| Crystal | Symmetry | System | Method | Remark | Result | measured |
|---|---|---|---|---|---|---|
| fcc titanium | - | - | DFT-PBEsol | - | average volume per atom 16.6 Å3/atom | Ti (P63/mmc): volume 17.64 Å³/atom (diffraction) |
| cubic rubidium telluride | - | - | HSE06@PBE | - | calculated direct band gap 2.912 eV | - |
| titanium tantalum nitride TiTaN2 | P-3m1 | - | DFT-PBEsol | without LO-TO splitting | highest phonon wavenumber at q = 0 (without LO–TO splitting) 551 cm^-1 | - |
| tantalum phosphide | I41md | at 8 GPa | DFT-PBEsol | - | change in cell volume -3.341 % | - |